Calculated properties

Measurements on LiIO3 (P63) find an electronic permittivity of 3.61 (in the basal plane, measured optical dielectric tensor). With r2SCAN with spin-orbit coupling, by independent particles and with the shift to HSE06's gap, we obtain for alpha-lithium iodate (at the r²SCAN equilibrium geometry) an ion-clamped dielectric constant of 3.69.

With PBEsol, we obtain for double perovskite strontium yttrium tantalate an ion-clamped dielectric constant of 4.42.

Calculations on inverse spinel copper(II) ferrite (Imma, #74) (at the r2SCAN+D4 geometry) with HSE06 (remark: on the structure from r²SCAN+D4) yield an ion-clamped dielectric constant of 5.46.

In the lab, SrSe (Fm-3m) shows an electronic permittivity of 4.33 (rock salt (B1)). Calculations on B1 strontium selenide (geometry optimized at the r²SCAN+rVV10 level) with HSE06 (remark: on the structure from r²SCAN+rVV10) yield an ion-clamped dielectric constant of 4.67.